When SnTlAgCl$_3$F$_3$ (P1, No. 1) is calculated with GGA-PBEsol (remark: doubtful), the orientationally averaged effective hole mass (harmonic average) is 4.446 m_0.

When YCaSeS (R3m, No. 160) (+1.2% shear strain between [0001] and [1-100]) is calculated with r²SCAN (remark: without LO-TO splitting), the highest optical phonon frequency at Γ is 280 cm^-1.

When intermetallic Y₂RhAgAl₄ (#38) is calculated with r²SCAN, the bulk resistivity at room temperature is 34.7 μΩ·cm.

We ran HSE on Cd4SSe3 (Pmn21) (at 6 GPa) and found that its theoretical minimum vertical band gap is 1.916 eV.

We ran r²SCAN on AgAlSe$_2$ (silver aluminum selenide) (P$\bar{4}$m2, No. 115) (+1.5% biaxial strain in the (001) plane) and found that its atomic volume is 24.8 Å3/atom. In experiments on unstrained AgAlSe2 (I-42d), the volume is 23.83 Å³/atom (diffraction).

When MgCdHg$_4$Te$_6$ (magnesium cadmium mercury telluride) (P3m1, No. 156) (+0.5% biaxial strain in the (0001) plane) is calculated with HSE, the theoretical bandgap is 0.40 eV.

We ran GGA-PBEsol on Zn$_3$CoN (zinc cobalt nitride) (P4/mmm, No. 123) (-2% uniaxial strain along [001]) (remark: without LO-TO splitting) and found that its highest optical phonon frequency at Γ is 833 cm^-1.

We ran r²SCAN on CsCl-type CoSi (Pm-3m) (-0.75% biaxial strain in the (001) plane) and found that its theoretical density is 6.905 g/cc, its mean distance to the closest neighbouring atom is 2.387 angstrom, its shortest bond length from Co to its first coordination sphere is 2.387 angstrom, its longest center-to-vertex distance in the Co coordination polyhedron is 2.387 angstrom and its perpendicular strain ε$_⊥$ along the (001) normal is 0.720 %. Experiment gives unstrained CoSi (cubic, P213) a density of 6.6 g/cm³.

We ran GGA-PBEsol on InVO4 (Cmcm) and found that its lowest zone-centre optic mode frequency (negative when imaginary) is 101.8 cm^-1, its isotropic average of the lattice thermal conductivity tensor at 300 K is 10.45 W m-1 K-1 and its direction-averaged lattice contribution to the thermal conductivity at 300 K with every element isotopically pure is 10.46 W m-1 K-1.

We ran r2SCAN+D3(BJ)-ATM on Sn$_2$TiSrBa$_2$O$_9$ (P$\bar{3}$m1, No. 164) and found that its conduction-band effective mass is 0.98 m_0.

When Lu$_2$C$_3$N$_6$ (C2/m, No. 12) is calculated with r²SCAN, the bulk modulus K is 120 GPa.

We ran r²SCAN on In3AlAs3Sb (Pmm2) (at 1.5 GPa) and found that its atomic volume is 27.7 Å3/atom.

When RuAl2 (Fddd) (+1.5% uniaxial strain along [010], other dimensions held) is calculated with r²SCAN (remark: without LO-TO splitting), the highest optical phonon frequency at Γ is 473 cm^-1.

We ran r²SCAN on Ba3V2O8 (R-3m) (-0.75% uniaxial strain along [1-100]) and found that its ⟨ε$_⊥$⟩ is 0.226 %.

We ran GGA-PBEsol on the Re-Rh compound ReRh$_3$ (P6$_3$/mmc, No. 194) and found that its ρ$_{ph}$(300 K) in the ab plane is 26.10 μΩ·cm, its c-axis electron-phonon resistivity at 300 K is 39.20 μΩ·cm, its total EPC strength λ is 0.434 and its electronic mean free path at T = 300 K is 4.044 nm.

We ran r2SCAN+SOC on Al$_2$In$_2$SbAs$_3$ (P$\bar{4}$m2, No. 115) (+0.75% uniaxial strain along [001]) and found that its E$_{strain}$ is 0.270 meV atom⁻¹ and its longitudinal stress in uniaxial tension (+) or compression (−) is 0.434 GPa.

When B19 RhMo (+2.4% uniaxial strain along [010], other dimensions held) is calculated with HSE, the theoretical bandgap is 0.00 eV. Experimentally, unstrained RhMo (phase not stated) has a band gap of 0 eV (a metal, no gap).

We ran HSE06+D3(BJ) on Ta$_2$NbSnS$_8$ (tantalum niobium tin sulfide) (Pmm2, No. 25) and found that its mean density of states in a window of roughly ±0.4 eV centred on E$_F$ is 0.353 states/eV per atom.

When Cs$_2$TeS$_2$ (Cmc2$_1$, No. 36) is calculated with r²SCAN, the E$_f$ is -1.03 eV/atom.

When Sr2Y2AgAuSe6 (Amm2) is calculated with GGA-PBEsol, the lowest zone-centre optic mode frequency (negative when imaginary) is 23.50 cm^-1.

We ran r²SCAN on TlLiCd3O4 (Cm) (remark: without LO-TO splitting) and found that its highest optical phonon frequency at Γ is 537 cm^-1.

When GeSi$_6$C (P3m1, No. 156) (+1% biaxial strain in the (0001) plane) is calculated with PET-MAD-S 1.6 (machine-learned potential) (remark: without LO-TO splitting), the highest optical phonon frequency at Γ is 663 cm^-1.

When AuTlBr4 (C2/m) is calculated with r2SCAN+rVV10, the theoretical minimum vertical band gap is 1.007 eV.

We ran r²SCAN on tetragonal MoB (-0.8% biaxial strain in the (100) plane) (remark: without LO-TO splitting) and found that its highest optical phonon frequency at Γ is 687 cm^-1.